GeMoO<sub>2</sub> in #166 | r2SCAN (remark: without LO-TO splitting) | ω<sub>max</sub>(Γ): 595 cm^-1
w-boron nitride, +3.38% [1-100]/[11-20] shear strain | HSE06 (remark: without LO-TO splitting) | ω<sub>max</sub>(Γ): 1159 cm^-1 [experiment: unstrained BN (hexagonal, P63/mmc): highest zone-centre phonon = 1370 cm⁻¹ (Lorentz oscillator parameters from literature infrared data)]
CdMg<sub>6</sub>O<sub>7</sub> in #139 | SevenNet-0 (machine-learned potential) (remark: without LO-TO splitting) | ω<sub>max</sub>(Γ): 586 cm^-1
3R-gallium monoselenide, +3% [11-20]/[1-100] shear strain | LDA (remark: without LO-TO splitting) | ω<sub>max</sub>(Γ): 312 cm^-1 [experiment: unstrained GaSe (γ, R3m): highest zone-centre phonon = 307.4 cm⁻¹ (single crystal, 298 K, A1 mode, Raman scattering)]
AuCsF<sub>6</sub>Fr<sub>2</sub> in #225 | PET-MAD-S 1.6 (machine-learned potential) (remark: without LO-TO splitting) | ω<sub>max</sub>(Γ): 437 cm^-1
MoPd2 in Immm | EAM (force field) (remark: without LO-TO splitting) | ω<sub>max</sub>(Γ): 175 cm^-1
BePb<sub>4</sub>SSe<sub>4</sub> in #160 | PET-OMat-S (machine-learned potential) (remark: without LO-TO splitting) | ω<sub>max</sub>(Γ): 350 cm^-1
AlCdN<sub>3</sub>Si in #4, biaxial ε<sub>∥</sub> = +3%, (100) plane | r2SCAN (remark: without LO-TO splitting) | ω<sub>max</sub>(Γ): 871 cm^-1
NbRh<sub>3</sub>Ti<sub>2</sub> in #123 | SevenNet-l3i5 (machine-learned potential) (remark: without LO-TO splitting) | ω<sub>max</sub>(Γ): 247 cm^-1
In6P4SbAs in Cm, -3% biaxial strain in the (010) plane | SevenNet-0 (machine-learned potential) (remark: without LO-TO splitting) | ω<sub>max</sub>(Γ): 321 cm^-1
AlN<sub>7</sub>Sc<sub>6</sub> in #71, biaxial ε<sub>∥</sub> = +1.6%, (001) plane | HSE06 (remark: without LO-TO splitting) | ω<sub>max</sub>(Γ): 717 cm^-1
Al<sub>4</sub>LaY in #216, in the YScAl<sub>4</sub> lattice | PET-OMat-S (machine-learned potential) (remark: without LO-TO splitting) | ω<sub>max</sub>(Γ): 418 cm^-1
FeSi-type AlPt, [111] axis strained by +3.6%, remaining dimensions unchanged | PBEsol (remark: without LO-TO splitting) | ω<sub>max</sub>(Γ): 325 cm^-1
PtPdAgZn in Pmmm | HSEsol (remark: without LO-TO splitting) | ω<sub>max</sub>(Γ): 222 cm^-1
AlLiMoOs in #216, biaxial ε<sub>∥</sub> = +2.4%, (001) plane | PBEsol (remark: without LO-TO splitting) | ω<sub>max</sub>(Γ): 470 cm^-1
B<sub>3</sub>N<sub>2</sub>P in #44 | GFN1-xTB (tight binding) (remark: without LO-TO splitting) | ω<sub>max</sub>(Γ): 982 cm^-1
GePbS<sub>3</sub>SeSn<sub>2</sub> in #6 | PBEsol (remark: without LO-TO splitting) | ω<sub>max</sub>(Γ): 227 cm^-1
Al<sub>2</sub>InSb<sub>3</sub> in #119 | PBEsol (remark: without LO-TO splitting) | ω<sub>max</sub>(Γ): 322 cm^-1
B11 AuTi | r2SCAN (remark: without LO-TO splitting) | ω<sub>max</sub>(Γ): 287 cm^-1
thortveitite-type indium digermanate, +2.4% [100]/[010] shear strain | MACE-MPA-0 (machine-learned potential) (remark: without LO-TO splitting) | ω<sub>max</sub>(Γ): 914 cm^-1
TiAl in Pm-3m, on the lattice of FeAl | HSEsol (remark: without LO-TO splitting) | ω<sub>max</sub>(Γ): 510 cm^-1
Al<sub>6</sub>As<sub>2</sub>PSb<sub>3</sub> in #156 | PET-MAD-S 1.6 (machine-learned potential) (remark: without LO-TO splitting) | ω<sub>max</sub>(Γ): 419 cm^-1
Ir<sub>2</sub>ScZr in #225 | LDA (remark: without LO-TO splitting) | ω<sub>max</sub>(Γ): 261 cm^-1
RbTlSb2S4 in C2 | MACE-MPA-0 (machine-learned potential) (remark: doubtful: it relaxed to a cell whose proportions differ from the given one's by over 8%; without LO-TO splitting) | ω<sub>max</sub>(Γ): 316 cm^-1
SrZnW2O8 in I-4 | r2SCAN (remark: without LO-TO splitting) | ω<sub>max</sub>(Γ): 929 cm^-1
Ba2LaBiO6 in Fm-3m | PBEsol (remark: without LO-TO splitting) | ω<sub>max</sub>(Γ): 686 cm^-1
BaIrF<sub>6</sub> (barium hexafluoroiridate(IV)) in #166, biaxial ε<sub>∥</sub> = -1.5%, (11-20) plane | r2SCAN (remark: doubtful: the cells may be in different spin or electronic states, so their differences needn't come from the stated change; without LO-TO splitting) | ω<sub>max</sub>(Γ): 627 cm^-1
Cu<sub>2</sub>FeNi in #119 | EAM (force field) (remark: without LO-TO splitting) | ω<sub>max</sub>(Γ): 286 cm^-1
C<sub>2</sub>O<sub>6</sub>SrZn in #148, +1.5% biaxial strain in (10-10), no Poisson relaxation | r2SCAN (remark: without LO-TO splitting) | ω<sub>max</sub>(Γ): 1408 cm^-1
Zr2N2Te in P63/mmc, +2% biaxial strain in the (0001) plane | PBEsol (remark: without LO-TO splitting) | ω<sub>max</sub>(Γ): 599 cm^-1
alpha-mercury(II) sulfide | PBEsol (remark: without LO-TO splitting) | ω<sub>max</sub>(Γ): 326 cm^-1 [experiment: highest zone-centre phonon = 342 cm⁻¹ (Raman and infrared spectroscopy)]
OS<sub>8</sub>W<sub>3</sub> in #65, pressure: 4 GPa | PBEsol (remark: without LO-TO splitting) | ω<sub>max</sub>(Γ): 572 cm^-1